Crystal, Symmetry, System, Theory, Remark, Result, observed
PbSiO3, Pm-3m, -, DFT-LDA, -, mean atomic volume 10 A^3/atom, PbSiO3 (P2/c): volume = 14.93 Å³/atom (diffraction)
Sb2O5, P21/c, -, r2SCAN meta-GGA, -, Sb-site bond distance averaged over the first neighbor shell 1.934 Å, -
hexagonal ZnTe, P63mc, -, Stillinger-Weber (force field), without LO-TO splitting, highest optical phonon frequency at Γ 280 cm^-1, "ZnTe (zinc blende, F-43m): highest zone-centre phonon = 177 cm⁻¹ (single crystal, 300 K, off-resonance Raman)"
SnGeSi2O8, P2/m, +0.75% biaxial strain in the (001) plane, rigid-ion Morse (force field), -, E_strain 1.487 meV per atom; average of the two in-plane principal stresses (tension taken as positive) 3.383 GPa, -
cubic PdTi3, Pm-3m, -, DFT (PBEsol), -, compression modulus 144 GPa, -
orthorhombic ordered Hf0.75Ti0.25O2, Immm, [100] axis strained uniaxially by +1.5%, PET-OMat-S (machine-learned potential), -, mean atomic volume 12 A^3/atom, -
orthorhombic SnZnCdO4, Imma, "(010) biaxial strain, ε = +1.6%", HSE06@PBE, -, calculated Eg 2.0 eV, -
rhombohedral Co3Fe3S8, R-3m, "(0001) biaxial strain, ε = +1.5%", DFT (PBE), -, net spin moment 0.2 μ_B/atom, -
tetragonal BiScO2Te, I4mm, -, r2SCAN meta-GGA, -, calculated Eg 0.9 eV, -
rhombohedral ordered Cd0.75Zn0.25S0.75Se0.25, R3m, "(10-10) biaxial strain, ε = +1.6%", DFT (PBEsol), -, mean atomic volume 24 A^3/atom, -
tetragonal AlSc2N3, I-4m2, -, DFT (PBEsol), -, conduction-band effective mass 0.65 mₑ, -
monoclinic In2GeSiO7, Cm, -, DFT-LDA, doubtful, directionally averaged hole effective mass (harmonic mean) 2.383 mₑ, -
tetragonal Fe2Sr2O5, P4/mmm, ferromagnetic (100) planes stacked antiferromagnetically, DFT (PBE), -, mean atomic volume 13 A^3/atom, Fe2Sr2O5 (Ima2): volume = 13.57 Å³/atom (diffraction)
TaWN2, P3m1, +1.6% biaxial strain in the (0001) plane, DFT (PBE), -, DOS near EF (about ±0.2 eV) 0.620 states/eV per atom; E_strain 5.241 meV per atom; average of the two in-plane principal stresses (tension taken as positive) 4.114 GPa, -
cubic ordered Ba0.5Sr0.5TiO3, Fm-3m, [111] axis strained uniaxially by +0.75%, DFT (PBEsol), -, calculated Eg 1.8 eV, "Ba0.5Sr0.5TiO3 (alloy, Pm-3m): optical gap = 3.2 eV (film, spin-coated at 8000 rpm on Si, annealed at 850 C, Tauc plot from reflectance)"
monoclinic Ga3Pd7, C2/m, "(001) biaxial strain, ε = -3%", r2SCAN+D3(BJ)-ATM, -, calculated Eg 0.0 eV, -
InI, -, sheet, DFT-LDA, -, calculated direct band gap 1.895 eV, -
rhombohedral ScNaF4, R-3m, -, DFT (PBE), -, calculated direct band gap 6.375 eV, -
Ga7AlP3As5, Pm, -, DFT (PBEsol), -, directionally averaged hole effective mass (harmonic mean) 0.143 mₑ, -
rhombohedral ordered Cd0.5Hg0.5S0.5Se0.5, R3m, -, HSE06 hybrid DFT, -, calculated Eg 0.8 eV, -
rhombohedral Ag5As, R32, "(0001) biaxial strain, ε = -0.8%", PET-OMAD-S (machine-learned potential), -, E_strain 1.068 meV per atom; average of the two in-plane principal stresses (tension taken as positive) -1.480 GPa, -
hexagonal CuSe, -, [0001] axis strained uniaxially by +0.8%, PET-OMat-S (machine-learned potential), -, mean atomic volume 21 A^3/atom, unstrained CuSe (P63/mmc): volume = 19.31 Å³/atom (diffraction)
orthorhombic ordered InP0.8As0.2, Imm2, [010] axis strained uniaxially by +3%, SevenNet-l3i5 (machine-learned potential), -, mean atomic volume 27 A^3/atom, -
rhombohedral PdCo3, R-3m, -, DFT (PBEsol), -, net spin moment 1.3 μ_B/atom, -